Task: estimate the HSE result for MoVTi2N2 (Imm2, No. 44) (-3% axial strain in the [001] direction).
Answer: average volume per atom 11.5 Å³/atom

Q: What does HSE give for CoRh2Sb (I4/mmm, No. 139)?
A: The net magnetization is 0.63 μB per atom.
Experimentally, it has a saturation moment per atom of 0.65 μB (tetragonal D0_22 Heusler, single crystal, 2 K, magnetometry).

Q: What does LDA give for La2AsSe (P4/mmm, No. 123)?
A: The DOS near EF (about ±0.2 eV) is 0.381 states/eV per atom and the mean magnitude of the group velocity on the Fermi surface is 6.678 10⁵ m/s.

Task: estimate the HSE result for RhMo3Ti4 (Pmmm, No. 47) (remark: doubtful: it includes the strain energy of another functional's geometry).
Answer: formation enthalpy -0.28 eV atom⁻¹